Within HSE06, sulfur replacing tellurium in tetragonal beryllium telluride (No. 136) (1 out of 16) is found to have a theoretical largest eigenvalue gap in the neighborhood of the Fermi level of 2.588 eV and a theoretical energy gap between occupied and unoccupied states of 2.588 eV. Measurements on undoped BeTe (F-43m) find a band gap of 2.8 eV. Within r2SCAN0, neutral aluminum on the gallium site (site 2 of 3) in orthorhombic Ga3Al3PSb5 (No. 25) (24 atoms/cell) is found to have a theoretical largest eigenvalue gap in the neighborhood of the Fermi level of 1.795 eV and a theoretical energy gap between occupied and unoccupied states of 1.795 eV. Arsenic replacing tin (6-fold site) in monoclinic tritin octafluoride (No. 14) (1 out of 12) was studied in HSE06 (remark: doubtful), where its theoretical largest eigenvalue gap in the neighborhood of the Fermi level equals 1.572 eV. Within HSE06, a neutral oxygen vacancy in cubic manganese dioxide (No. 227) (24 atoms/cell) (remark: not the ground state; doubtful) is found to have a theoretical largest eigenvalue gap in the neighborhood of the Fermi level of 1.009 eV. Measurements on undoped MnO2 (pyrolusite, P42/mnm) find a band gap of 0.25 eV. CaInGaF6 (P312) was studied in HSE06, where its theoretical largest eigenvalue gap in the neighborhood of the Fermi level equals 4.739 eV and its theoretical energy gap between occupied and unoccupied states equals 4.739 eV. monoclinic CdZnSSe (No. 6) was studied in HSE06, where its theoretical largest eigenvalue gap in the neighborhood of the Fermi level equals 1.807 eV and its theoretical energy gap between occupied and unoccupied states equals 1.807 eV. In experiments on Cd0.5Zn0.5S0.5Se0.5 (wurtzite, P63mc), the band gap is 2.45 eV (film, 300 K, optical transmission). Cadmium replacing vanadium in monoclinic TiVCl6 (No. 12) (1 out of 4) was studied in HISS, where its theoretical largest eigenvalue gap in the neighborhood of the Fermi level equals 1.734 eV, its theoretical energy gap between occupied and unoccupied states equals 1.734 eV, its total spin magnetic moment of the cell equals 3 Bohr magnetons and its maximum local spin moment equals 2.411 Bohr magnetons. Within HSE06, iron replacing vanadium in alpha-copper(II) orthovanadate (No. 2) (1 out of 4) (remark: doubtful: the cells may be in different spin or electronic states, so their differences needn't come from the stated change) is found to have a theoretical largest eigenvalue gap in the neighborhood of the Fermi level of 1.630 eV, a theoretical energy gap between occupied and unoccupied states of 1.630 eV, a total spin magnetic moment of the cell of 1 Bohr magnetons and a maximum local spin moment of 2.515 Bohr magnetons. In the lab, undoped Cu3V2O8 (P-1) shows a band gap of 2.18 eV (powder, diffuse reflectance). Arsenic replacing germanium (next to 1 Ge, 1 Si and 2 Sn) in monoclinic Sn3Ge3Si4 (No. 8) (1 out of 9) was studied in HSE06, where its theoretical largest eigenvalue gap in the neighborhood of the Fermi level equals 0.605 eV and its theoretical energy gap between occupied and unoccupied states equals 0.000 eV. Within DD-RSH-CAM, germanium replacing aluminum (next to 2 P and 2 Sb) in tetragonal Al3P2Sb (No. 119) (1 out of 15) (remark: doubtful: the moment doesn't fit the electron count, so bands are partly filled on this k-mesh) is found to have a theoretical largest eigenvalue gap in the neighborhood of the Fermi level of 0.837 eV, a theoretical energy gap between occupied and unoccupied states of 0.000 eV, a total spin magnetic moment of the cell of 0.750 Bohr magnetons and a maximum local spin moment of 0.105 Bohr magnetons. Neutral strontium on the lead site in trigonal SrPb2Te3 (No. 164) (24 atoms/cell) was studied in HSE06, where its theoretical largest eigenvalue gap in the neighborhood of the Fermi level equals 1.943 eV and its theoretical energy gap between occupied and unoccupied states equals 1.943 eV. Within r2SCANh, copper replacing magnesium in orthorhombic barium magnesium fluoride (No. 36) (1 out of 4) is found to have a theoretical largest eigenvalue gap in the neighborhood of the Fermi level of 3.503 eV, a theoretical energy gap between occupied and unoccupied states of 3.503 eV, a total spin magnetic moment of the cell of 1 Bohr magnetons and a maximum local spin moment of 0.824 Bohr magnetons. Experimentally, undoped BaMgF4 (Cmc21) has an optical gap of 9.5 eV (absorption onset from transmission and excitation spectra).